r2SCAN meta-GGA gives Heusler GaMnCo₂ a net moment of 1.1 μB per atom. When GaMnCo2 (Fm-3m) is measured, the saturation moment per atom is 1.012 μB (L21 full Heusler (Cu2MnAl type), magnetometry).

r2SCAN meta-GGA gives the Lu-Ga-Al compound LuGaAl (P6̄m2) (treated as non-magnetic) a density of 7.90 g/cm³, a cohesive energy of 4.17 eV/atom and a states at Fermi level of 0.322 per eV per atom.

r2SCAN meta-GGA predicts that the Na-La-Y compound NaLa₂Y (R3̄m) has an energy of formation of 0.1 eV per atom.

r2SCAN meta-GGA predicts that silver lead tin phosphide (Ag₃Pb₂Sn₃P₆) (I4̄3m) (remark: with spin-orbit coupling) has an energy above competing phases of 45 meV/atom.

r2SCAN+rVV10 gives Sb₂Te₂S (R3̄m) a density of 5.88 g/cm³, an energy above competing phases of 2 meV/atom and a cohesive energy of 2.92 eV/atom.

HSE06 hybrid DFT predicts that Mo₂K₃O₇Br (P6₃/mmc) has a computed least direct gap of 4.77 eV.

r2SCAN meta-GGA predicts that Al₂GeO₅ (C2/c) (temperature: 300) has a lattice thermal conductivity in its best direction at 300 K by the Boltzmann equation in r2SCAN of 17.01 W/(m K), a mean lattice thermal conductivity with one isotope of each element at 300 K by the Boltzmann equation in r2SCAN of 15.76 W/(m K), a share of the heat-carrying phonons' scattering that is by four-phonon collisions at 300 K by the Boltzmann equation in r2SCAN of 2.8 %, a free path beyond which half of the heat is carried at 300 K by the Boltzmann equation in r2SCAN of 50.4 nm, a lattice thermal conductivity along a at 300 K by the Boltzmann equation in r2SCAN of 15.42 W/(m K) and a lattice thermal conductivity along b at 300 K by the Boltzmann equation in r2SCAN of 14.64 W/(m K).

MPB, on r2SCAN with the gap of HSE06 gives AgGaP2S6 (P-31c) a shortest wavelength at which a waveguide's dispersion is anomalous of 721 nm.